Computed values

Zr₂Pt₂AlSb (I4̄2d, #122); HSE06; volume: 21 Å³/atom
ZnV₂O₆ (C2, #5), biaxial ε∥ = -0.75%, (100) plane; GGA-PBEsol (remark: doubtful); calculated band gap: 2.6 eV; vs lab value: unstrained ZnV2O6 (C2/m): band gap = 2.09 eV (powder, diffuse reflectance)
NaIn₃P₂Te₂ (P4̄m2, #115); GGA-PBEsol (remark: doubtful: the cell is unstable against strain in DFT); elastic constant C11: 72.56 GPa; elastic constant C12: 14.51 GPa; elastic constant C13: 28.71 GPa; elastic constant C33: 57.30 GPa; elastic constant C44: -6.57 GPa
ZnAl₂SnN₄ (I4̄, #82); GGA-PBEsol; elastic constant C13: 139.8 GPa; elastic constant C33: 239.9 GPa; elastic constant C44: 134.4 GPa; Poisson's ratio (Hill average): 0.278; longitudinal speed of sound in a polycrystal: 7.578 km/s; transverse speed of sound in a polycrystal: 4.205 km/s